Simulation summary

Li-W compound LiW<sub>15</sub> [Cmmm], intermediate pair by DFT (PBEsol) (remark: doubtful) → pair interaction energy (negative = attractive) 0.430 eV
TiAl3 [I4/mmm] by r2SCAN meta-GGA → unit-cell parameter a 3.851 angstrom, lattice parameter c 33.60 angstrom
magnesium hafnium antimonide (MgHfSb) [P4/nmm], (001) surface, 22.0 Å thick by HSE06 hybrid DFT (remark: doubtful: it includes the strain energy of another functional's geometry) → surface energy σ 0.6 J/m2
hexagonal gallium(III) sulfide, lithium-on-gallium substitution (site 1 of 2), sublattice concentration 1/12 by HSE06 hybrid DFT → calculated largest spacing between adjacent energy levels near the Fermi level 2.911 eV, calculated HOMO-LUMO gap 2.911 eV [experimental value: undoped Ga2S3 (monoclinic, Cc): band gap 3.05 eV (single crystal, 300 K, thermoreflectance)]
calcium vanadium oxide (CaV<sub>2</sub>O<sub>4</sub>) [Cmcm], cadmium-on-vanadium substitution, sublattice concentration 1/12 by r2SCAN meta-GGA → energy of substitution 3.0 eV
zirconium ditelluride (ZrTe<sub>2</sub>) [C2/m] by optB88-vdW (remark: doubtful: it includes the strain energy of another functional's geometry) → formation energy from the elements -0.8 eV per atom [experimental value: ZrTe2 (P-3m1): formation enthalpy -294.1 kJ/mol (powder, 298.15 K, fluorine combustion calorimetry)]
Al3In5O12 [Imm2] by r2SCAN meta-GGA → cell volume per atom 12 Å³/atom
silver gold tin antimonide (Ag<sub>3</sub>AuSn<sub>4</sub>Sb<sub>4</sub>) [P-43m] by HSE06 hybrid DFT → cell volume per atom 26 Å³/atom
Ba-Sr-Ca compound Ba<sub>2</sub>Sr<sub>2</sub>Ca<sub>3</sub> [R-3m], neutral antisite strontium on the calcium sublattice (next to 2 Ba and 6 Sr), 28-site supercell, all Δμ = 0 relative to the elemental phases by optB88-vdW (remark: doubtful: it includes the strain energy of another functional's geometry) → formation energy 0.0 eV
AgAsBi<sub>2</sub>Si<sub>2</sub> [Cc] by PET-OMAD-S (machine-learned potential) → Voigt–Reuss–Hill shear modulus 13.71 GPa, VRH Young's modulus 37.36 GPa, highest Γ-point phonon frequency of the simulation cell 331.0 cm^-1, mixing energy relative to AgSi<sub>2</sub>As<sub>3</sub> and AgSi<sub>2</sub>Bi<sub>3</sub> in the Cc structure 31.59 meV atom⁻¹, polycrystalline Poisson's ratio ν (Hill average) 0.363, longitudinal sound speed in the polycrystalline material 3.095 km/s
Ta-Nb-Co-Al compound TaNbCo<sub>3</sub>Al<sub>3</sub> [P4mm] by r2SCAN meta-GGA → unit-cell parameter a 3.854 angstrom, lattice parameter c 7.579 angstrom
VW3CN3 [P3m1], (11-20) surface, 7.1 Å film by mBEEF (remark: doubtful: it includes the strain energy of another functional's geometry) → surface energy σ 2.5 J/m2